First-principles data

Q: What does MS2 give for Ba₃Ti₂SnO₉ in Cmmm (pressure: 10 GPa)?
A: The electron effective mass is 1.89 mₑ.

Q: What does SevenNet-l3i5 (machine-learned potential) give for Ca₃Mg₂ in P4/mbm (remark: doubtful: it relaxed to a cell whose proportions differ from the given one's by over 8%)?
A: The bulk modulus B is 25 GPa.

Task: estimate the PET-OMat-S (machine-learned potential) result for Pb₂TeS in R3̄m.
Answer: average volume per atom 31.0 Å³/atom

Task: estimate the DFT-r2SCAN result for CdFeNbO₅ in C2/c.
Answer: largest on-site spin moment 4.010 μB

Q: What does DFT-HSE06 give for 2H-CuGaO2 in P63/mmc?
A: The calculated band gap E_g is 2.46 eV.
As measured, CuGaO2 (phase not stated) has an optical gap of 3.6 eV (direct absorption edge, at F and L points).

Q: What does DFT-r2SCAN give for In₄Al₂As₅Sb in Cm (under biaxial strain of -1% in the (100) plane)?
A: The cell parameter a is 14.18 Å, the unit-cell edge length b is 4.234 Å, the unit cell dimension c is 11.97 Å, the density ρ is 5.146 g/cm3, the mean nearest-neighbor separation is 2.527 Å and the shortest As–neighbor distance in the first coordination shell is 2.435 Å.

Q: What does DFT-PBE give for ScGeSbTe₄ in I4̄m2 (under biaxial strain of +1.5% in the (001) plane)?
A: The strain perpendicular to the (001) plane is -0.228 %.

Task: estimate the DFT-PBE result for Cd4S3Se in P-43m (-2% uniaxial strain along [110]).
Answer: average volume per atom 26.8 Å³/atom

Q: What does DFT (LDA) give for HfCrFe₂ in P4/mmm?
A: The N(E) within ~0.2 eV of E_F is 1.072 states/eV per atom and the average electron speed at the Fermi level is 2.175 10⁵ m/s.

Task: estimate the HSE06@PBE result for InGaN2 in P3m1 (-3% uniaxial strain along [1-100]).
Answer: calculated lowest direct bandgap 1.013 eV
Measurements on In0.5Ga0.5N (alloy, wurtzite, P63mc) find a band gap of 1.75 eV (film, 295 K, optical absorption).

Q: What does optB88-vdW give for AgCrSeTe in R3m (under biaxial strain of +1.5% in the (0001) plane)?
A: The magnetization M is 0.75 Bohr magnetons per atom.

Task: estimate the GFN1-xTB (tight binding) result for GaAlAs₂ in P3m1 (under biaxial strain of +1% in the (0001) plane).
Answer: total energy per atom referenced to zero strain 1.878 meV atom⁻¹ and direction-averaged in-plane stress σ_ip (positive for tension) 1.284 GPa